| Formula | Space group | Case | Functional | Remark | Formation energy [eV/atom] | measured |
|---|---|---|---|---|---|---|
| rhombohedral Cu3InS3 | No. 148 | - | LDA | doubtful: it includes the strain energy of another functional's geometry | -0.4 | - |
| rhombohedral ordered Hf0.75Ti0.25N | No. 166 | - | PBE | - | -1.7 | - |
| rhombohedral Zr4SiO10 | No. 166 | - | SevenNet-l3i5 (machine-learned potential) | - | -2.9 | - |
| monoclinic ordered Sn0.25Ge0.5Si0.25O2 | No. 6 | - | PBE+D3 | doubtful: it includes the strain energy of another functional's geometry | -1.7 | - |
| monoclinic NbRuO4 | No. 14 | - | LAK | doubtful: it includes the strain energy of another functional's geometry | -2.0 | - |
| monoclinic RbHSO4 (rubidium hydrogen sulfate) | No. 14 | - | LAK | doubtful: it includes the strain energy of another functional's geometry | -1.7 | formation enthalpy -1159 kJ/mol (single crystal, 298 K) |
| cubic ordered Cd0.5Zn0.5In2O4 | No. 216 | - | RPBE | - | -1.4 | - |
| Na2LiS3 | Amm2 | - | SCAN | doubtful: it includes the strain energy of another functional's geometry | -1.0 | - |
| RbSb2 | Fd-3m | - | PBEsol+D3(BJ) | doubtful: it includes the strain energy of another functional's geometry | -0.3 | - |
| hexagonal MnBN2 | No. 187 | - | LDA | doubtful: it includes the strain energy of another functional's geometry | -0.2 | - |
| tetragonal CuKTeN2 | No. 115 | - | PBE | - | 0.7 | - |
| rock salt barium sulfide | No. 225 | - | r2SCAN | - | -2.4 | formation enthalpy -460 kJ/mol (298 K, tabulated standard enthalpy) |
| TiZrBi2Br2 | - | sheet | vdW-DF-cx | doubtful: it includes the strain energy of another functional's geometry | -0.6 | - |
| cubic Na3SbTe4 | No. 221 | - | PET-OMat-S (machine-learned potential) | - | -0.2 | - |
| monoclinic TaZrSi2 | No. 6 | - | PBE | doubtful: it includes the strain energy of another functional's geometry | -0.7 | - |
| tetragonal Pd2CoSi6 | No. 139 | - | SCAN | doubtful: it includes the strain energy of another functional's geometry | -0.3 | - |